[DFT-LDA] NiCoFe (I4mm), (100) facet, 6.2 Å thick film: work function = 4.4 eV
[PBE+D3(BJ)] ordered W0.5Mo0.5Se1.5Te0.5 (Pmc2_1): hole mass (harmonic mean over directions) = 1.030 m_e
[PET-OMAD-S (machine-learned potential)] Mg3PSb (Cmme): bulk modulus = 46 GPa
[GGA-PBE] ordered CrSiTe2.5S0.5, two-dimensional crystal: mean distance to the nearest neighbour = 2.433 Å, height between the outermost atoms = 3.566 Å, lattice constant a = 6.651 Å, lattice constant b = 11.62 Å, mean distance from Te to its 3 nearest neighbours = 2.707 Å, mean distance from S to its 3 nearest neighbours = 2.380 Å
[LAK] ordered W0.5Mo0.5O3 (Pm) (remark: doubtful: it includes the strain energy of another functional's geometry): energy of formation = -2.2 eV per atom
[PET-MAD-S 1.6 (machine-learned potential)] ScSbGe2Se5 (P3m1) (remark: doubtful: it includes the strain energy of another functional's geometry): energy of mixing from Sc2Ge2Se5 and Sb2Ge2Se5 in the P-3m1 structure = -5.707 meV/atom
[r²SCAN] Cr2Nb2CN (P4mm): density of states within about 0.4 eV of the Fermi level = 0.421 states/eV per atom
[GGA-PBEsol] NbVS4 (Cmmm), (100) facet, 12.3 Å thick film: calculated band gap = 0.0 eV
[DFT-LDA] low cristobalite (silicon(IV) oxide), (001) facet, 5.2 Å thick film: electron affinity = 4.5 eV [expt.: SiO2 (phase not stated): electron affinity 0.9 eV]
[PBEsol+D3] Ga3P2As (P3m1), (11-20) surface, 7.8 Å film: ionization potential = 5.2 eV
[PET-OMat-S (machine-learned potential)] TiHfCN (Pm): energy of formation = -1.4 eV per atom
[GGA-PBEsol] ordered Mo0.75W0.25Se1.5Te0.5, two-dimensional crystal (remark: doubtful): electron affinity = 3.6 eV
[PW91] indium(II) selenide (Pnnm), (010) facet, 22.2 Å thick film: work function = 4.4 eV [expt.: InSe (R3m): work function 4.5 eV ((001) face, XPS secondary-electron cutoff)]
[GGA-PBEsol] CuPt-ordered GaP0.5As0.5, (11-20) facet, 9.7 Å thick film: calculated band gap = 0.7 eV [expt.: bulk GaP0.5As0.5 (alloy, F-43m): band gap 2.0 eV (300 K)]
[MACE-MPA-0 (machine-learned potential)] Ti3TaSi4 (Pmmm), neutral silicon vacancy (V_Si) (site 1 of 2), 32 atoms per supercell, pure elements as reference: defect formation energy = 1.6 eV
[TPSS] Al5GaN6 (Cm), neutral aluminum vacancy (V_Al) (site 2 of 5), 36 atoms per supercell, pure elements as reference (remark: doubtful: it includes the strain energy of another functional's geometry): defect formation energy = 9.1 eV
[GGA-PBEsol] ordered CdS0.75Se0.25 (R-3m): density of states within about 0.4 eV of the Fermi level = 0.106 states/eV per atom
[GGA-PBE] W2MoS3Te3, two-dimensional crystal (remark: doubtful): ionization potential = 5.7 eV
[GGA-PBE] In3Mg (Pm-3m), cadmium-on-magnesium substitution (Cd_Mg), 1/8 substitution (remark: doubtful): density of states within about 0.4 eV of the Fermi level = 0.424 states/eV per atom
[GGA-PBE] ordered Ga0.5Al1.5BAs3 (Cm), zinc-on-aluminum substitution (Zn_Al) (site 1 of 3), 1/9 substitution: lattice constant a = 12.86 Å, lattice constant b = 3.787 Å, lattice constant c = 11.01 Å, mean distance from the doped site to its 4 nearest neighbours = 2.407 Å, change in volume per atom = -0.425 %
[PW91] NiCo4Fe (P3m1), ε_biaxial = +1%, strain plane (0001): density of states within about 0.4 eV of the Fermi level = 0.972 states/eV per atom, spin polarisation near the Fermi level = -54.11 %, largest spin moment on one atom = 2.454 μB
[GGA-PBEsol] GaIrLi2 (F-43m), mercury-on-gallium substitution (Hg_Ga), 1/8 substitution: substitution energy = 1.4 eV
[GGA-PBEsol] NiRu2 (P-3m1), cobalt-on-ruthenium substitution (Co_Ru), Co doping level: 25%: density of states within about 0.4 eV of the Fermi level = 1.351 states/eV per atom, spin polarisation near the Fermi level = -10.85 %, net spin moment of the cell = 1.935 μB, largest spin moment on one atom = 1.474 μB
[r²SCAN] dithallium oxide, nitrogen-on-oxygen substitution (N_O) in a sheet, N doping level: 6.25%: ionization potential = 4.8 eV
[GGA-PBE] WCoP (Pnma), (010) facet, 3.8 Å thick film: density of states within about 0.2 eV of the Fermi level = 1.035 states/eV per atom
[r²SCAN] Al2Hf (Fd-3m), gold-on-aluminum substitution (Au_Al), Au doping level: 6.25%: density of states within about 0.4 eV of the Fermi level = 0.346 states/eV per atom
[GGA-PBEsol] MgAl (R-3m): density of states within about 0.2 eV of the Fermi level = 0.415 states/eV per atom, mean Fermi velocity = 11.84 10⁵ m/s
[rev-vdW-DF2] Sb4SeTe5 (C2/m), Si substituting for Sb (next to 2 Se and 4 Te), 12.5% Si: calculated gap between filled and empty levels = 0.000 eV
[GGA-PBEsol] ordered Ga0.8Al0.2As0.8Sb0.2 (Imm2) (remark: doubtful: it includes the strain energy of another functional's geometry): energy of formation = -0.3 eV per atom
[GGA-PBEsol] MgZn3Te4 (Amm2), Sb substituting for Te (next to 1 Mg and 3 Zn), under -0.75% of biaxial strain in the (001) plane, 12.5% Sb: lattice constant a = 4.314 Å, lattice constant b = 8.652 Å, lattice constant c = 12.47 Å, mean distance from the doped site to its 4 nearest neighbours = 2.627 Å, change in volume per atom = 0.004 %
[revTPSS] ordered AlP0.25As0.5Sb0.25 (R3m), (11-20) facet, 10.2 Å thick film: electron affinity = 4.6 eV
[GGA-PBEsol] NbTaTiO6 (C2/m): lattice constant a = 8.924 Å, lattice constant b = 6.877 Å, lattice constant c = 7.285 Å